Calculated properties

Ga2Al2N3P (Cmm2) by DFT-r2SCAN -> calculated smallest direct gap 0.452 eV
gallium(II) sulfide (R3m) by DFT (LDA) -> calculated smallest direct gap 1.537 eV [experimental value: GaS (P63/mmc): smallest direct gap 2.92 eV (modulated reflectance at room temperature)]
Ga4AlAs2P3 (Imm2) by HISS -> calculated smallest direct gap 2.531 eV, hole mass (harmonic mean over directions) 0.227 m_e
alpha-quartz GeO2 (P3121), -3% biaxial strain in the (0001) plane by DFT-HSE06 -> calculated smallest direct gap 5.590 eV, energy relative to the unstrained cell 5.979 meV/atom, mean in-plane stress, positive in tension -2.332 GPa [experimental value: unstrained GeO2 (hexagonal, quartz type, P3121): band gap 6.6 eV]
K2InBr5 (C2) by DFT-HSE06 -> calculated smallest direct gap 4.057 eV
ordered Cd0.5Hg0.5Se (Cm), (001) in-plane biaxial strain of +0.75% by B3PW91 -> calculated smallest direct gap 0.862 eV
ordered Cd0.75Zn0.25S (P-4m2) by LAK -> calculated smallest direct gap 2.078 eV
Al3PAs2 (I-4m2) by TPSS -> calculated smallest direct gap 1.912 eV
SnC2N2Se2 (P-1), fixed SnC2N2S2 cell by DFT-HSE06 -> calculated smallest direct gap 2.856 eV
ordered Ge0.25Si0.75 (P-4m2), +0.8% uniaxial deformation along [100] by r²SCANh -> calculated smallest direct gap 1.180 eV
ScSeF (C2/m), (001) in-plane biaxial strain of +2.25% by DFT (LDA) -> calculated smallest direct gap 1.700 eV
CGe2Si5 (I-42m) by r²SCAN50 -> calculated smallest direct gap 2.837 eV